First-principles data

RbAuI3 (rubidium gold iodide) (space group C2/m, monoclinic), geometry optimized at the r²SCAN+rVV10 level
functional: DD-RSH-CAM
theoretical E_g (direct): 1.12 eV

C15 Cr2Zr
functional: RPBE
E_f: -0.03 eV/atom

thallium arsenic selenide (space group R3m, rhombohedral)
functional: BEEF-vdW
cell parameter a: 10.419 angstrom
c-axis lattice parameter: 7.322 angstrom
expt.: a = 9.87, c = 7.094 Å (single crystal)

cerium tetraboride (space group P4/mbm, tetragonal)
functional: optB88-vdW
Ce spin magnetic moment m_s: 0.00 Bohr magnetons

La2ZrS5 (space group Pnma)
functional: BEEF-vdW
cell parameter a: 11.632 angstrom
lattice parameter b: 8.239 angstrom
c-axis lattice parameter: 7.477 angstrom
expt.: a = 11.478, b = 8.201, c = 7.38 Å (100 K, diffraction, on the paper's own axes)

pyrite-type manganese diselenide, with r2SCAN cell and atomic positions
functional: PBE0
theoretical E_g (direct): 2.55 eV

CrLiGe2O6 (space group P21/c, monoclinic)
functional: r²SCAN+D4
cell parameter a: 9.515 angstrom
lattice parameter b: 8.694 angstrom
c-axis lattice parameter: 5.315 angstrom
unit-cell angle β: 103.02 deg
expt.: a = 9.792, b = 8.715, c = 5.335 Å (monoclinic pyroxene, low-temperature, 2 K, neutron powder diffraction, on the paper's own axes)

A15 trivanadium silicide
functional: revTPSS
E_f: -0.54 eV/atom
expt.: formation enthalpy -37 kcal/mol, or -0.401 eV/atom (A15, 298 K)